First-principles data

formula & space group & system & experiment & method & average volume per atom [A^3/atom] \\
\hline
TaNb₅C₆ & P6̄, #174 & +2% biaxial strain parallel to (0001) & - & r2SCAN meta-GGA & 12.5 \\
TiRuO₃ & R3c, #161 & - & - & MACE-MPA-0 (machine-learned potential) & 10.4 \\
PbSi₄C₃Ge₂ & P3m1, #156 & - & - & rVV10 & 15.8 \\
Cd₅HgS₆ & Cm, #8 & +1.5% biaxial strain parallel to (001) & - & DFT (PBEsol) & 25.3 \\
FePtPdNi & Pmmm, #47 & - & - & PET-OMat-S (machine-learned potential) & 13.6 \\
CsCl-type VRu & - & - & volume = 13.50 Å³/atom (diffraction) & r2SCAN meta-GGA & 13.5 \\
RhCu2Al & P4/mmm & - & - & DFT (PBEsol) & 12.4 \\
ζ-Fe2N-type W₂C & - & - & - & DFT (PBEsol) & 12.3 \\
FeCoPd & I4mm & - & - & DFT (PBE) & 13.0 \\
LaAlTa₂O₈ & C2, #5 & +1% biaxial strain parallel to (100) & - & DFT (PBE) & 13.7 \\
HfZr₃Mo₂N₆ & P3̄m1, #164 & -1% biaxial strain parallel to (112̄0) & - & PET-MAD-S 1.6 (machine-learned potential) & 11.5 \\
TaVO₅ & P2₁/m, #11 & at a pressure of 5 GPa & TaVO5 (Pnma) at ambient pressure: volume = 16.19 Å³/atom (diffraction) & DFT (PBEsol) & 12.5 \\
Ru₂Rh & Cmcm, #63 & - & - & DFT (PBEsol) & 13.4 \\
ReMoO₆ & P42₁2, #90 & - & - & PET-MAD-S 1.6 (machine-learned potential) & 13.4 \\
2H delafossite CuGaO₂ & - & +1% biaxial strain parallel to (0001) & unstrained CuGaO2 (R-3m): volume = 11.32 Å³/atom (diffraction) & DFT (PBEsol) & 11.1 \\
W2MoO9 & P-3m1 & +1.6% uniaxial strain along [0001] & - & DFT (PBEsol) & 13.8 \\
TbFe6In4Si2 & P6/mmm & - & - & DFT (PBE) & 15.6 \\
α-Ga2O3 & R-3c & - & Ga2O3 (C2/m): volume = 10.44 Å³/atom (273 K, diffraction) & DFT-LDA & 9.6 \\
Hf₂ZrTi₂N₅ & Imm2, #44 & -0.8% biaxial strain parallel to (100) & - & r2SCAN meta-GGA & 10.8 \\
InGaPSb & Pmm2, #25 & - & - & DFT-LDA & 26.4 \\
Rb₂Ni₃S₄ & Fmmm, #69 & - & - & SevenNet-0 (machine-learned potential) & 23.3 \\
Co₃Pd & P3̄m1, #164 & [0001] axis strained uniaxially by +1.5% & - & MEAM (force field) & 12.2 \\
SnSi9 & Imm2 & - & - & PET-OMat-S (machine-learned potential) & 21.7 \\
Al₃B₃N₅Sb & Amm2, #38 & - & - & r2SCAN meta-GGA & 13.6 \\